Computed values

TaWSe2Te2 (No. 156) was studied in PBE, where its calculated bandgap equals 0.00 eV.
Within PBE0, rhombohedral LaAlO3 (R-3c) is found to have a calculated bandgap of 6.28 eV. In the lab, it shows a band gap of 5.6 eV (single crystal, optical measurement).
Within r2SCAN, rubidium iron telluride (RbFeTe2) (No. 15) (biaxial ε_∥ = -1.5%, (100) plane) is found to have a calculated bandgap of 0.71 eV.
ScGe2SbTe5 (No. 156) was studied in GLLB-SC, where its calculated bandgap equals 0.71 eV.
Within PBEsol, the Sr-Zr-Pt compound SrZrPt4 (No. 216) is found to have a calculated bandgap of 0.00 eV.
cubic sodium tantalate was studied in GW (G0W0 from PBE), where its calculated bandgap equals 3.41 eV. In experiments on NaTaO3 (perovskite, Pnma), the band gap is 4.0 eV (approximate).
Within PBE, cesium tungsten oxide (CsW3O9) (No. 191) is found to have a calculated bandgap of 0.00 eV.
Within LDA, the Ru-Cu-Al compound Ru4Cu3Al3 (No. 12) ((001) in-plane biaxial strain of +3%, no out-of-plane cell relaxation) is found to have a calculated bandgap of 0.00 eV.
ilmenite-type zinc metatitanate was studied in HSEsol, where its calculated bandgap equals 4.62 eV. Experimentally, it has a band gap of 3.1 eV.
Within PBE, titanium iridium silicide (Ti3IrSi4) (No. 6) (biaxial ε_∥ = +1%, (001) plane) is found to have a calculated bandgap of 0.00 eV.
Within GLLB-SC, lead magnesium molybdenum oxide (Pb2MgMoO6) (No. 87) (biaxial ε_∥ = -1%, (001) plane) is found to have a calculated bandgap of 2.60 eV.
Within LDA (VWN), Pd3Bi2S2 (R-3m) (+3.6% shear strain between [0001] and [1-100]) is found to have a calculated bandgap of 0.00 eV.
Within r2SCAN, tantalum niobium telluride (TaNbTe5) (No. 6) is found to have a calculated bandgap of 0.00 eV.
Within HSE06@PBE, InBN2 (No. 39) is found to have a calculated bandgap of 2.04 eV.
Within PBE0@PBE, SiGe (C2/m) (+1.5% biaxial strain in the (100) plane) is found to have a calculated bandgap of 1.50 eV. In experiments on Si0.5Ge0.5 (alloy, amorphous), the optical gap is 1.45 eV (film, hydrogenated a-Si,Ge:H, about 50 at.% Ge, glow discharge, Tauc plot).
CdMgSSe (No. 156) was studied in PBE0, where its calculated bandgap equals 3.14 eV.
lead zinc nitride (Pb2ZnN2) (No. 139) (at 10 GPa) was studied in HSE06, where its calculated bandgap equals 0.00 eV.
Within PBEsol, ordered Zr0.5Ti0.5O2 (No. 7) (-0.75% strain applied along the [100] axis) is found to have a calculated bandgap of 2.89 eV. When unstrained Zr0.5Ti0.5O2 (alloy, Pbcn) is measured, the band gap is 3.65 eV (diffuse reflectance at room temperature).
Within LDA, CdMnSeTe (No. 166) is found to have a calculated bandgap of 0.00 eV.
TiSi3O8 (P3m1) (P3m1 order with 50% unlike pairs) was studied in HSE06, where its calculated bandgap equals 6.07 eV.
In2GaPAs2 (No. 115) (biaxial ε_∥ = -1%, (001) plane) was studied in PBEsol (remark: doubtful: the gap is so narrow that the bands may be crossed or inverted), where its calculated bandgap equals 0.06 eV.
Within PBE, nickel vanadium antimonide (Ni2VSb) (No. 225) (in the Ni2MnSb lattice) is found to have a calculated bandgap of 0.00 eV.
CdI2-type magnesium iodide (No. 164) (biaxial ε_∥ = -1.6%, (0001) plane) was studied in rVV10, where its calculated bandgap equals 3.31 eV.
Within HSE06@PBE, wurtzite cadmium telluride is found to have a calculated bandgap of 1.60 eV. In experiments on CdTe (P63mc), the band gap is 1.47 eV (film, UV-Vis absorption).
Within HSE06@PBE, a 2D form of CaH4ZnO4 (+0.5% in-plane biaxial strain) is found to have a calculated bandgap of 4.68 eV.
Within PBE0@PBE, MgO (Fm-3m) is found to have a calculated bandgap of 7.32 eV. Measurements on it find a band gap of 7.8 eV.
ordered Zr0.5Ti0.5Si (No. 26) (biaxial ε_∥ = +2.4%, (001) plane) was studied in WC, where its calculated bandgap equals 0.00 eV.
hexagonal GST124 was studied in WC, where its calculated bandgap equals 0.00 eV.
Mg5SeTe4 (R3m) was studied in PBE+D3, where its calculated bandgap equals 2.12 eV.
ordered CdS0.5Se0.5 (No. 24) (biaxial ε_∥ = -1%, (001) plane) was studied in LDA, where its calculated bandgap equals 0.49 eV.
indium gallium nitride (InGa2N3) (No. 156) was studied in PBEsol, where its calculated bandgap equals 0.46 eV.
Within HSE06, a sheet of VOCl is found to have a calculated bandgap of 2.47 eV.